Simulation summary

ZrGeSi2O8 (C2) was studied in revPBE, where its formation energy equals -2.47 eV/atom.

Within PET-MAD-S 1.6+D3(BJ) (machine-learned potential), CuScCl2Br2 (Cm) is found to have a formation energy of -1.68 eV/atom.

Within GGA-PBE, YGa2AlO6 (R3) (remark: doubtful) is found to have a hole mass (harmonic mean over directions) of 2.132 m_e.

cubic spinel ZnIn2O4 was studied in PBEsol+D3, where its volume equals 12.7 Å³/atom.

BiFeTe3 (Pm-3m) was studied in WC, where its density of states within about 0.2 eV of the Fermi level equals 1.044 states/eV per atom, its spin polarisation near the Fermi level equals -29.65 % and its largest spin moment on one atom equals 2.324 μB.

Within PET-OMat-S (machine-learned potential), Si3GeO8 (Pmmm) (+0.5% axial strain in the [100] direction) is found to have an energy relative to the unstrained cell of 0.333 meV/atom and a uniaxial stress, positive in tension of 2.502 GPa.

Ti8C5 (R-3m) was studied in SCAN, where its volume equals 12.3 Å³/atom.

Within GGA-PBEsol, β-CrPO4 (Cmcm) (remark: not the ground state) is found to have a hole mass (harmonic mean over directions) of 2.188 m_e and a largest spin moment on one atom of 2.795 μB. In the lab, it shows an ordered moment of 2.55 μB (for Cr, 5 K, powder neutron diffraction).

Zr2As3Se (P4mm) was studied in GGA-PBEsol (remark: doubtful: it includes the strain energy of another functional's geometry), where its formation energy equals -1.02 eV/atom.

ScTaO4 (P-4m2) was studied in MACE-MPA-0 (machine-learned potential), where its volume equals 10.8 Å³/atom.

Sn5Ge7 (Cm) was studied in HSE03, where its calculated band gap equals 0.00 eV.

α-GeTe (R3m) was studied in RPBE, where its lowest optical phonon at the zone centre (negative if imaginary) equals 102.7 cm⁻¹.

SnGe3Si2N8 (Imm2) (+1% (001) biaxial strain) was studied in GGA-PBE, where its calculated smallest direct gap equals 2.062 eV.

Within PET-OMat-S (machine-learned potential), Ge3Sn3N8 (P-6) is found to have a lowest optical phonon at the zone centre (negative if imaginary) of -145.4 cm⁻¹.

Within GGA-PBE, Fe2Co4CdSi (R-3m) (remark: doubtful: it includes the strain energy of another functional's geometry) is found to have a formation energy of -0.06 eV/atom.

Zr2Sn2SSe7 (Cm) (-4.5% (100) biaxial strain) was studied in PBE+D3(BJ), where its volume equals 23.6 Å³/atom.

Within PBE+D4, K2NaGaCl6 (Fm-3m) (remark: doubtful: it includes the strain energy of another functional's geometry) is found to have a formation energy of -1.72 eV/atom.

trigonal K3NaSe2O8 (+3% uniaxial deformation along [1-100], cell otherwise fixed) was studied in r²SCAN, where its mean distance to the nearest neighbour equals 1.918 Å, its shortest distance from Na to its first shell of neighbours equals 2.361 Å and its longest distance from Na to its first shell of neighbours equals 2.436 Å.

H2HgSnO4 (Pmc21) (-1% (001) biaxial strain) was studied in PBE+D3(BJ), where its calculated band gap equals 0.39 eV.

Within GGA-PBE, InGa2BP4 (P3m1) (P3m1 order with 30% unlike pairs) is found to have a density of 4.077 g/cm³, a mean distance to the nearest neighbour of 2.264 Å, a lattice constant a of 3.790 Å and a lattice constant c of 25.47 Å.

Within GGA-PBEsol, GaAlN2 (P3m1) is found to have an energy relative to the C2/m structure of -176.3 meV/atom.

TiNbNO3 (P21) was studied in SCAN (remark: doubtful), where its hole mass (harmonic mean over directions) equals 1.169 m_e.

PbSnO3 (Amm2) was studied in LDA, where its calculated band gap equals 0.69 eV. In the lab, PbSnO3 (Fd-3m) shows a band gap of 2.8 eV (powder, UV-vis diffuse reflectance).

Within MACE-MPA-0 (machine-learned potential), Fe6CuNi (P4/mmm) is found to have a lowest optical phonon at the zone centre (negative if imaginary) of 127.9 cm⁻¹.

Within SevenNet-0 (machine-learned potential), Ga3InO6 (Cm) is found to have a formation energy of -1.73 eV/atom.

Within r²SCAN, MnFe2Ni3 (P2/m) (+3% (001) biaxial strain) is found to have a magnetic moment of 1.94 μB/atom.

Within r²SCAN, CoNiTi2O6 (R3) (+2.4% uniaxial strain along [0001]) (remark: not the ground state) is found to have a volume of 10.2 Å³/atom.

Within LDA, Ti2NbVO8 (Pmmm) is found to have a density of states within about 0.4 eV of the Fermi level of 0.441 states/eV per atom, a spin polarisation near the Fermi level of 53.43 % and a largest spin moment on one atom of 0.976 μB.

Ga2AlN3 (Cm) (-0.75% (001) biaxial strain) was studied in MACE-MPA-0 (machine-learned potential), where its volume equals 11.2 Å³/atom.

Within GGA-PBEsol, Ga4P2AsSb (I-4) (+1.6% biaxial strain in the (110) plane, other dimensions held) is found to have a hole mass (harmonic mean over directions) of 0.101 m_e, an energy relative to the unstrained cell of 5.682 meV/atom and a mean in-plane stress, positive in tension of 2.597 GPa.

BaMn2Sb2 (I4/mmm) (+2.4% uniaxial deformation along [110], cell otherwise fixed) was studied in GGA-PBEsol (remark: not the ground state), where its density of states within about 0.2 eV of the Fermi level equals 0.877 states/eV per atom, its spin polarisation near the Fermi level equals -42.51 %, its largest spin moment on one atom equals 3.432 μB, its energy relative to the unstrained cell equals 3.195 meV/atom and its uniaxial stress, positive in tension equals 1.715 GPa. In experiments on unstrained BaMn2Sb2 (tetragonal ThCr2Si2-type, I4/mmm), the ordered moment is 3.83 μB (single crystal, for Mn, 6 K, single-crystal neutron diffraction).

Within PET-OMat-S+D3(BJ) (machine-learned potential), zinc-blende ZnS (F-43m) (-1.2% (001) biaxial strain) is found to have an energy relative to the unstrained cell of 1.632 meV/atom and a mean in-plane stress, positive in tension of -1.124 GPa.